## hexagonal Ir₂GaPb in P-6m2, no. 187
GGA-PBE results
lattice parameter a: 3.934 Å
lattice parameter c: 5.763 Å
ρ_calc: 14.22 g/cm^3
average nearest-neighbor distance ⟨d_NN⟩: 2.640 Å
shortest interatomic distance d_min: 2.588 Å

## hexagonal TiMoGe₂ in P-6m2, no. 187
GGA-PBE results
lattice parameter a: 3.043 Å
lattice parameter c: 8.049 Å
ρ_calc: 7.438 g/cm^3
average nearest-neighbor distance ⟨d_NN⟩: 2.652 Å
shortest interatomic distance d_min: 2.633 Å

## trigonal Ge₂Si in P3m1, no. 156
GGA-PBEsol results
lattice parameter a: 3.942 Å
lattice parameter c: 19.53 Å

## post-perovskite CaIrO₃
r²SCAN results
lattice parameter a: 3.171 Å
lattice parameter b: 9.771 Å
lattice parameter c: 7.301 Å
expt.: a = 3.143, b = 9.857, c = 7.292 Å (on the paper's own axes)

## hexagonal TiCoSi in P-62m, no. 189
GGA-PBE results
lattice parameter a: 6.023 Å
lattice parameter c: 3.712 Å

## orthorhombic AgCoGaO₃ in Pmn2₁, no. 31
GGA-PBE results
lattice parameter a: 4.003 Å
lattice parameter b: 3.382 Å
lattice parameter c: 10.65 Å
ρ_calc: 6.554 g/cm^3
average nearest-neighbor distance ⟨d_NN⟩: 2.017 Å
shortest interatomic distance d_min: 1.883 Å

## PbCdSSe in R3m, In substituting for Pb, 1 in 7
GGA-PBEsol results
lattice parameter a: 4.087 Å
lattice parameter c: 22.86 Å
avg. dopant–NN distance (3 neighbors): 2.716 Å
volume change per atom: -0.772 %

## triclinic GeSi₂ in P1, no. 1
GGA-PBE results
lattice parameter a: 3.920 Å
lattice parameter b: 6.475 Å
lattice parameter c: 10.36 Å